Calculated properties

Experimentally, unstrained GaS (beta polytype, hexagonal, P63/mmc) has a band gap of 2.59 eV (77 K). β-GaS (ε_[1-100] = +1.5%, uniaxial) was studied in GW (G0W0@PBE), where its calculated band-gap energy equals 2.25 eV.

H2ZrMoO6 (R-3) was studied in HSE06@PBE, where its calculated band-gap energy equals 3.17 eV.